ordered BeZn₀.₅Cd₁.₅Te₃ (P1, no. 1), neutral Zn on the Cd site (Zn_Cd) (site 1 of 3), 36-atom host supercell, chemical potentials taken from the elemental phases; MACE-MPA-0 (machine-learned potential); defect formation enthalpy ΔHf -0.1 eV
chalcopyrite MgSiAs₂(110) (I-42d, no. 122), thickness t = 6.3 Å; DFT-PBEsol; calculated Eg (direct) 0.379 eV; vs measured: bulk MgSiAs2 (I-42d): band gap = 1.83 eV
Sn₃N₄ (I4₁/amd, no. 141), Sb replacing Sn (Sb_Sn) (4-fold site), 1 out of 12; PBEsol+D3(BJ) (remark: doubtful); total spin magnetic moment of the cell 0.220 μ_B; maximum site-projected spin moment 0.044 μ_B
ordered Sn₀.₂₅Ge₀.₇₅ (Cc, no. 9); rSCAN (remark: doubtful: it includes the strain energy of another functional's geometry); alloy formation energy referenced to the Ia-3 phases of tin and germanium 17.39 meV per atom
ordered Cd₀.₅Hg₀.₅Te(11-20) (R3m, no. 160), thickness t = 9.2 Å; WC; electron affinity χ 4.0 eV
Nb; DFT-PBE; mean atomic volume 18 Å³/atom; vs measured: volume = 18.07 Å³/atom (diffraction)
hexagonal antiperovskite Ba₃NSb (P6₃/mmc, no. 194); vdW-DF-C09; mean atomic volume 32 Å³/atom
VSnS₄ (P2/m, no. 10), isolated sheet, thickness of 2 layers; DFT (LDA) (remark: doubtful: the cells may differ in a second way, such as a distortion that only some of them made, so their differences needn't come from the stated change); N(E) within ~0.2 eV of EF 0.417 states/eV per atom; near-EF spin polarization 47.79 %; maximum site-projected spin moment 0.653 μ_B
ScAg₂, (100)-oriented film, ca. 7 Å thick, outermost silver exchanged for mercury; DFT-PBEsol; work function Φ 4.0 eV
ordered Cd₀.₇₅Hg₀.₂₅S (Cm, no. 8); Stillinger-Weber (force field); mean atomic volume 25 Å³/atom
L10 MgIn(110), thickness t = 13.7 Å; DFT (LDA); N(E) within ~0.2 eV of EF 0.438 states/eV per atom
Ti₂Nb₃CN₄(010) (Immm, no. 71), thickness t = 4.3 Å; DFT-PBEsol; N(E) within ~0.2 eV of EF 0.564 states/eV per atom
TaMoN₂(11-20) (P3m1, no. 156), thickness t = 6.1 Å; DFT (r2SCAN); N(E) within ~0.2 eV of EF 0.367 states/eV per atom
Ti₃Ta₃Al₂C₄ (P-3m1, no. 164), neutral missing C atom (v_C) (site 1 of 2), 48 atoms per supercell; DFT (r2SCAN); N(E) within ~0.4 eV of EF 0.357 states/eV per atom
Mg3ZnSe4 (P-43m); DFT-PBE; bulk modulus B0 48 GPa
HfSnSi₂O₈ (I-4m2, no. 119), neutral missing O atom (v_O) (2-fold site), 36-atom host supercell, chemical potentials taken from the elemental phases; DFT (LDA) (remark: doubtful: it includes the strain energy of another functional's geometry); defect formation enthalpy ΔHf 6.2 eV
TiRuO4 (P-421m); MACE-MPA-0 (machine-learned potential); lowest optical-branch frequency at the BZ center (negative for an imaginary mode) 90.61 1/cm
beta-NaFeO2-type LiGaS₂(100), thickness t = 9.8 Å; DFT-PBEsol; electron affinity χ 3.6 eV
ordered In₀.₅Ga₀.₅Te₀.₅Se₀.₂₅S₀.₂₅, isolated sheet; DFT (r2SCAN); electron affinity χ 4.1 eV
TiPt₃, (111)-oriented film, with a thickness of about 9 Å; rVV10; N(E) within ~0.2 eV of EF 0.506 states/eV per atom
ordered W₀.₇₅Mo₀.₂₅Si₂ (C2/m, no. 12); DFT (r2SCAN); cell length a 9.032 Å; lattice parameter b 9.077 Å; c-axis lattice parameter 4.515 Å
ordered PbZr₀.₅Ti₀.₅O₃(010) (Amm2, no. 38), thickness t = 8.0 Å; DFT-PBEsol; electron affinity χ 2.8 eV
LiMn₂InTe₄ (I-42m, no. 121), neutral missing Mn atom (v_Mn), 32-atom host supercell, chemical potentials taken from the elemental phases; DFT (r2SCAN); defect formation enthalpy ΔHf 2.7 eV
ordered Ge₀.₄Si₀.₆O₂ (C2, no. 5), neutral Ge on the Si site (Ge_Si) (site 1 of 2), 30 atoms per supercell; DFT-PBE; average outward displacement of the defect's nearest neighbors 0.073 Å; maximum atomic displacement in the host lattice 0.533 Å
ZrPtSi (F-43m); DFT (LDA); calculated maximum gap around the Fermi energy 1.396 eV; calculated E_gap (HOMO-LUMO) 1.396 eV
hcp Al (P63/mmc), (10-10) surface, 12.3 Å film; DFT-PBEsol; surface energy 1.0 J/m2; vs measured: Al (Fm-3m): mean surface energy = 0.98 J/m²
baddeleyite-type TiO₂(010), thickness t = 4.9 Å; DFT-PBEsol; mean distance to the closest neighbouring atom 1.804 Å; separation of the film's two opposite outermost atomic planes 4.377 Å; shortest nearest-neighbor distance 1.776 Å
BiSbSTe2 (R3m), sheet, 2 layers; PBE+D3(BJ); effective mass of electrons 0.09 m_e
Al₂B₃N₅ (C2, no. 5); DFT-PBEsol; shortest nearest-neighbor distance 1.579 Å
β-GaSe, isolated sheet, thickness of 4 layers; PBE+D3(BJ); energy of cleavage 0.3 J/m2
In₄N₃As (Cm, no. 8); DFT-PBE (remark: doubtful: it includes the strain energy of another functional's geometry); enthalpy of formation 0.2 eV atom⁻¹
CrPS4, sheet; LAK; total magnetic moment per atom 0.5 μ_B/atom